PBE+D3 gives Ca2SnO4 (space group Pbam) (-1.5% uniaxial strain along [001]) an average volume per atom of 13.3 A^3/atom. In the lab, unstrained Ca2SnO4 (Pbam) shows a volume of 13.02 Å³/atom (diffraction).
EAM (force field) gives TaCo3 (space group R-3m) (at 5 GPa) an average volume per atom of 12.0 A^3/atom. As measured, TaCo3 (R-3m) at ambient pressure has a volume of 12.21 Å³/atom (diffraction).
PBE gives ScInO<sub>3</sub> (space group C2/m) an average volume per atom of 13.1 A^3/atom.
PBE+D3(BJ) predicts that P-copper tungsten sulfide (-1.5% (001) biaxial strain) has an average volume per atom of 20.5 A^3/atom.
LDA gives ordered In<sub>0.75</sub>Ga<sub>0.25</sub>Se (space group P3m1) (uniaxial strain ε = +0.5% along [0001]) an average volume per atom of 27.3 A^3/atom.
PBEsol gives La<sub>2</sub>FeAlO<sub>6</sub> (space group Fm-3m) (at 7.5 GPa) (remark: doubtful) an average volume per atom of 10.4 A^3/atom.
SevenNet-l3i5 (machine-learned potential) gives ZnHfO3 (space group R3c) an average volume per atom of 11.9 A^3/atom.
PET-MAD-S 1.6 (machine-learned potential) gives K<sub>5</sub>AgTe<sub>3</sub> (space group P-62m) (at 1 GPa) an average volume per atom of 40.0 A^3/atom.
PET-OMAD-S+D3(BJ) (machine-learned potential) gives GaAlO<sub>3</sub> (space group R32) (uniaxial strain ε = +2.4% along [0001]) an average volume per atom of 9.1 A^3/atom.
LDA gives MgZn3SSe3 (space group Pm) an average volume per atom of 21.8 A^3/atom.
PBEsol gives manganese bismuth (space group P6<sub>3</sub>/mmc) (-1.2% (0001) biaxial strain) an average volume per atom of 21.3 A^3/atom. Measurements on unstrained MnBi (P63/mmc) find a volume of 24.50 Å³/atom (diffraction).
PBEsol gives SnGe3Te4 (space group C2/m) an average volume per atom of 26.9 A^3/atom.